Simulation summary

Crystal; Symmetry; Case; Theory; Remark; Highest phonon wavenumber at q = 0 (without LO–TO splitting) [cm-1]; measured
NaFe2IO6; R3; -; GGA-PBEsol; without LO-TO splitting; 639; -
N; P63/mmc; at 1.5 GPa; MACE-MPA-0+D3(BJ) (machine-learned potential); without LO-TO splitting; 2434; N2 (Pa-3) at ambient pressure: highest zone-centre phonon 2328 cm⁻¹ (Raman)
rhombohedral ordered Ga0.75In0.25N; R3m; -; r²SCAN; without LO-TO splitting; 729; -
CoSi; Immm; -; MACE-MPA-0 (machine-learned potential); without LO-TO splitting; 420; CoSi (B20 cubic, P213): highest zone-centre phonon 423.4 cm⁻¹ (single crystal, 40 K, inelastic neutron scattering)
monoclinic AuSbS2; Pm; -; r²SCAN+D3(BJ); without LO-TO splitting; 380; -
hexagonal NaSnAs; P6_3mc; -; PBEsol+D3(BJ); without LO-TO splitting; 232; -
cubic NbIr3; Pm-3m; +2% [110] uniaxial strain; HSE; without LO-TO splitting; 184; -
cubic niobium(II) oxide; Pm-3m; -0.5% [111] uniaxial strain; HSE; without LO-TO splitting; 515; -